{"compound": "Na₄Mg₂SeS₃", "space_group": "Fmm2", "method": "HSE06@PBE", "calculated VBM–CBM gap [eV]": 3.6}
{"compound": "ε-FeSi", "space_group": "P2₁3", "method": "r²SCAN", "volume [Å3/atom]": 11}
{"compound": "SrC2N2S2", "space_group": "C2/c", "system": "-3% biaxial strain in the (001) plane", "method": "GLLB-SC", "hole eff. mass (directional harmonic avg.) [mₑ]": 1.990}
{"compound": "Ga₂Al₂SbAs₃", "space_group": "R3m", "method": "GFN1-xTB (tight binding)", "remark": "without LO-TO splitting", "highest phonon wavenumber at q = 0 (without LO–TO splitting) [cm^-1]": 339}
{"compound": "LaAl₂N₃ (lanthanum aluminum nitride)", "space_group": "P3̄m1", "method": "PBEsol", "elastic tensor component C33 [GPa]": 459.9, "elastic tensor component C44 [GPa]": 65.68}
{"compound": "PbHgS₂ (lead mercury sulfide)", "space_group": "R3̄m", "method": "PBE", "volume [Å3/atom]": 24}
{"compound": "La2Si2O7", "space_group": "P21/m", "system": "+1.5% biaxial strain in the (001) plane", "method": "PET-OMat-S (machine-learned potential)", "volume [Å3/atom]": 15, "lab value": "unstrained La2Si2O7 (P-1): volume = 13.17 Å³/atom (diffraction)"}
{"compound": "InAs (indium arsenide)", "method": "HSE03", "calculated smallest valence-to-conduction band gap at the same k-point [eV]": 0.294, "lab value": "band gap = 0.35 eV (zincblende, 300 K)"}
{"compound": "TiSiO₄", "space_group": "Cmmm", "system": "+0.5% biaxial strain in the (010) plane", "method": "PET-MAD-S 1.6 (machine-learned potential)", "volume [Å3/atom]": 9}
{"compound": "Pb2P2O7", "space_group": "P21/c", "system": "+3% biaxial strain in the (001) plane", "method": "PBE", "electron effective mass [mₑ]": 0.84}
{"compound": "CoNiSi₂ (cobalt nickel silicide)", "space_group": "Pmn2₁", "system": "+3% biaxial strain in the (100) plane", "method": "SevenNet-l3i5 (machine-learned potential)", "remark": "doubtful: it relaxed to a cell whose proportions differ from the given one's by over 8%", "volume [Å3/atom]": 12}
{"compound": "orthorhombic Ag₈SnSe₆", "system": "+3% biaxial strain in the (001) plane", "method": "PBE", "distance from selenium to the furthest atom in its first coordination sphere [Å]": 2.955, "lattice strain Δd/d0 of the (001) planes [%]": -4.074}